With PBEsol, we obtain for a (101) slab of Mg2Pt4Pd2B (I4/mmm, no. 139) (18.6 Å film) a vacuum work function of 5.06 eV.

Calculations on the (110) surface of MnCo2Al (Fm-3m) (6.0 Å film) with PBEsol yield a γ_surf of 2.72 J m⁻².

With LAK, we obtain for WPd12In3 (P4/mmm, no. 123) an electronic DOS in a window of about ±0.4 eV centered on the Fermi energy of 0.432 states/eV per atom.

Calculations on Ti4Nb2CN5 (C2/m, no. 12) with PBEsol yield a bulk modulus of 306 GPa.

With HSE06, we obtain for the (010) surface of Ba2AuN2 (C2/c) (8.5 Å film) a calculated minimum direct band gap of 0.376 eV.

With PBEsol, we obtain for a chlorine-for-bromine substitution in NaBrF2 (P6_3/mmc, no. 194) (1 in 8) an energy of substitution of 0.40 eV.

Calculations on a (001) slab of ScPdP (Pnma, no. 62) (3.7 Å film) with LDA yield an electron affinity of 3.56 eV.

Calculations on Ag2CuAlSn (Fmm2, no. 42) with rVV10 yield a volume per atom of 19.1 Å^3/atom.

Calculations on a bismuth-for-sulfur substitution (site 3 of 3) in CdS (R3m, no. 160) (1 in 12) with rMGGAC (remark: doubtful) yield a M_tot per cell of 0.998 μ_B.

Calculations on V substituting for Cu in Cu2ZnSnSe4 (I-42m) (1 in 8) with HSE06 (remark: doubtful: it includes the strain energy of another functional's geometry) yield an energy of substitution of 0.32 eV.

With r2SCAN, we obtain for the (11-20) surface of Ag2Cu4Al (R3m) (5.5 Å film) (remark: doubtful) an electronic DOS in a window of about ±0.2 eV centered on the Fermi energy of 0.367 states/eV per atom.

Calculations on Zr2NbBi (P4/mmm, no. 123) with HSE06 yield an electronic DOS in a window of about ±0.2 eV centered on the Fermi energy of 0.452 states/eV per atom and a mean Fermi velocity ⟨v_F⟩ of 5.387 10⁵ m/s.

Calculations on Zr2ZnN (R-3m, no. 166) with HSE06 yield an electronic DOS in a window of about ±0.2 eV centered on the Fermi energy of 0.364 states/eV per atom and a mean Fermi velocity ⟨v_F⟩ of 4.910 10⁵ m/s.

Calculations on a two-dimensional structure of MnBr2 (P6_3mc, no. 186) (1 layer) with HSE06 yield a calculated electronic band gap of 3.94 eV. Measurements on MnBr2 (P-3m1) find a band gap of 4.4 eV (film, 1 layer, 1.7 K, scanning tunnelling spectroscopy).

Calculations on a (100) slab of YNi4Sn6 (I-42m, no. 121) (10.1 Å film) with r2SCAN+SOC (remark: doubtful: it includes the strain energy of another functional's geometry) yield a γ_surf of 0.86 J m⁻².

With PBEsol, we obtain for a boron-for-germanium substitution (site 3 of 10) in Sn2Ge5 (Cm, no. 8) (1 in 30) an energy of substitution of 0.75 eV.

With HSE03, we obtain for a (10-10) slab of Hf3Cu4Si2 (P-62m, no. 189) (21.6 Å film) (remark: doubtful: it includes the strain energy of another functional's geometry) a γ_surf of 2.34 J m⁻².

Calculations on Cs2NiBr5 (I4mm, no. 107) with HSE06 yield a directional harmonic mean hole mass ⟨1/m_h*⟩⁻¹ of 1.285 mₑ and a maximum spin magnetic moment on a single atom of 1.139 μ_B.

With rMS-RPBEl, we obtain for the (010) surface of Ba2NiB2O6 (C2/m) (7.9 Å film) a total magnetic moment per atom of 0.18 μB per atom.

Calculations on a (100) slab of Be4B (P4/nmm, no. 129) (10.0 Å film) with PET-OMAD-S (machine-learned potential) yield a γ_surf of 2.03 J m⁻².

With PET-OMAD-S (machine-learned potential), we obtain for Mg2Y3In (P4/mmm, no. 123) (remark: without LO-TO splitting) a highest-frequency Γ mode without LO–TO splitting of 220 cm^-1.

Calculations on Ca2PdPt5Al4 (Cmmm, no. 65) with r2SCAN yield a bulk modulus of 141 GPa.

With TPSS, we obtain for LiRuO3 (C2/m, no. 12) an electronic DOS in a window of about ±0.4 eV centered on the Fermi energy of 0.468 states/eV per atom.

With optB86b-vdW, we obtain for HfZr6N7 (I4/mmm, no. 139) an electronic DOS in a window of about ±0.4 eV centered on the Fermi energy of 0.326 states/eV per atom.

With r2SCAN+D3(BJ)-ATM, we obtain for a (010) slab of La6CO5 (C2/m, no. 12) (5.5 Å film) an electronic DOS in a window of about ±0.2 eV centered on the Fermi energy of 0.833 states/eV per atom.

With r2SCAN+D3(BJ), we obtain for a two-dimensional structure of ScTe3 (Cmcm, no. 63) (2 layers) an electronic DOS in a window of about ±0.2 eV centered on the Fermi energy of 0.218 states/eV per atom.

Calculations on MgNi2Si2 (I4/mmm, no. 139) with MACE-MPA-0 (machine-learned potential) (remark: without LO-TO splitting) yield a highest-frequency Γ mode without LO–TO splitting of 433 cm^-1.

Calculations on a (010) slab of K2VCl3F (Immm, no. 71) (9.8 Å film) with r2SCAN (remark: not the ground state) yield a maximum spin magnetic moment on a single atom of 2.393 μ_B.

With PBEsol, we obtain for Cs2CO3 (P2_1/c, no. 14) an a-axis lattice constant of 6.113 Å, a b of 10.32 Å, a unit cell dimension c of 8.001 Å and a conventional unit-cell parameter β of 96.08 °.

With DD-PBE0, we obtain for an arsenic-for-nitrogen substitution (site 5 of 6) in BaN6 (P2_1/m, no. 11) (1 in 48) a calculated width of the largest electronic gap close to E_F of 5.580 eV and a calculated energy separation between the highest filled and lowest empty states of 5.580 eV.

Calculations on a neutral indium-on-tin antisite defect (next to 3 Cu) in AuCuIn2Sn4 (P3m1, no. 156) (32-atom cell, from the pure elements) with PBEsol yield an E_form of 0.00 eV.

Calculations on a rhodium-for-titanium substitution in C54 TiSi2 (12.5% Rh) with r2SCAN yield an a-axis lattice constant of 4.722 Å, a b of 8.234 Å, a unit cell dimension c of 8.530 Å, a mean dopant–neighbour distance over the 10 closest atoms of 2.684 Å and a ΔV_atom/V_atom of -1.058 %.